Computed values

With r²SCAN+D3(BJ), we obtain for UB2O6 (uranyl metaborate) [C2, No. 5] a unit cell dimension a of 10.30 Å, a cell length b of 4.180 Å, a c of 5.595 Å, a calculated density of 5.177 g/cc, a mean NN distance of 1.486 Å and a conventional unit cell angle β of 108.8 °. As measured, it has a = 10.461, b = 4.186, c = 5.625 Å (296 K, X-ray diffraction, on the paper's own axes). As measured, UB2O6 (C2/c) has a density of 5.1 g/cm³ (calculated from X-ray cell, X-ray diffraction).
Calculations on BaSbAsP [Cm, No. 8] with PET-OMAD-S (machine-learned potential) yield a formation energy from the elements of -0.56 eV/atom.